At the PBE level, the (10-10) facet of rhombohedral MgAg (R-3m, no. 166) (film thickness 3.4 Å) (remark: doubtful: it includes the strain energy of another functional's geometry) shows a surface energy of 0.9 J/m2.
At the LDA level, Se_Te^{×} (site 3 of 3) in monoclinic ordered MoSSe0.25Te0.75 (Pm, no. 6) (supercell of 24 atoms) shows a theoretical widest gap near the Fermi level of 0.720 eV and a theoretical gap between filled and empty levels of 0.720 eV.
According to PBE, the (10-10) surface of InSc2N3 (P-3m1) (8.4 Å film) has a mean distance to the nearest neighbour of 2.095 Å, a distance between the film's outermost nuclei of 7.306 Å and a shortest distance between two atoms of 2.000 Å.
According to r2SCAN, the (110) facet of tetragonal ordered RbCl0.5I0.5 (P4/mmm, no. 123) (film thickness 14.6 Å) has a surface energy of 0.1 J/m2.
At the PBEsol level, a (100) film of Au3In (about 7 Å thick, with Li for the outermost Au) shows a density of states within about 0.2 eV of the Fermi level of 0.493 states/eV per atom.
According to HSE06, Hf_Sn^{×} in monoclinic ordered Hf0.5Ti0.5SnS4 (C2/m, no. 12) (supercell of 24 atoms) has a theoretical widest gap near the Fermi level of 0.654 eV and a theoretical gap between filled and empty levels of 0.654 eV.
At the GFN1-xTB (tight binding) level, Si_i^{×} in monoclinic ordered Ge0.1Si0.9 (Cm, no. 8) (supercell of 30 atoms) shows a theoretical widest gap near the Fermi level of 0.213 eV and a theoretical gap between filled and empty levels of 0.000 eV.
At the PBEsol level, tetragonal Ba4Zr2SnPbO12 (I4/mmm, no. 139) shows a mean electron effective mass of 0.28 m_e.
At the MACE-MPA-0 (machine-learned potential) level, the (001) facet of B20 cobalt monosilicide (film thickness 8.8 Å) shows a surface energy of 2.0 J/m2.
According to PBEsol+D3(BJ), orthorhombic ordered Ga0.4Al0.6P0.4As0.6 (Imm2, no. 44) has a theoretical smallest direct gap of 1.265 eV.
According to PBEsol, the (010) facet of orthorhombic Ga2AlN3 (Immm, no. 71) (film thickness 4.2 Å) has a theoretical smallest direct gap of 1.416 eV. In the lab, Ga2AlN3 (alloy, P63mc) shows a band gap of 4.09 eV (film, photoluminescence peak).
According to r2SCAN, a neutral Rb vacancy in RbBF4 (Cmcm) (36-atom cell, from the pure elements) (remark: doubtful: it includes the strain energy of another functional's geometry) has a formation energy of 8.3 eV.